At the r2SCAN+rVV10 level, a neutral Te antisite on the Sn site (TeSn) in SnZnSeTe (R3m) (28-atom cell) shows a calculated max. energy gap near EF of 0.230 eV and a calculated HOMO-LUMO gap of 0.230 eV.
At the HSE06@PBE level, orthorhombic Sb2Se3 (Pnma) shows a calculated max. energy gap near EF of 1.253 eV and a calculated HOMO-LUMO gap of 1.253 eV. When it is measured, the band gap is 1.2 eV (orthorhombic, 0 K, approximate).
At the HSE06@PBE level, Al substituting for Ga (next to 2 P and 2 Sb) in Ga3PAsSb (Imm2) (1 in 15) shows a calculated max. energy gap near EF of 1.048 eV and a calculated HOMO-LUMO gap of 1.048 eV.
At the HSE06@PBE level, a sheet of GaSe shows a calculated max. energy gap near EF of 2.955 eV and a calculated HOMO-LUMO gap of 2.955 eV.
According to hybrid DFT (HSE06), GeSi2 (Cm) has a calculated max. energy gap near EF of 1.130 eV and a calculated HOMO-LUMO gap of 1.130 eV.
At the B3LYP level, NiPS3 (C2/m) shows a calculated max. energy gap near EF of 2.885 eV, a calculated HOMO-LUMO gap of 2.885 eV and a largest single-site spin moment (m_max) of 1.426 μB. As measured, it has a band gap of 1.8 eV (monoclinic layered, single crystal, spectroscopic ellipsometry) and an ordered moment of 1.05 μB (monoclinic layered honeycomb, for Ni, quoted from earlier experiment).
According to LAK, Mg3CdZn2O6 (P3m1) has a calculated max. energy gap near EF of 1.567 eV and a calculated HOMO-LUMO gap of 1.567 eV.
At the DFT (LDA) level, Ta substituting for Nb in LiNbF6 (R-3) (1 in 4) (remark: doubtful: it relaxed to a cell whose proportions differ from the given one's by over 8%) shows a calculated max. energy gap near EF of 5.495 eV and a calculated HOMO-LUMO gap of 5.495 eV.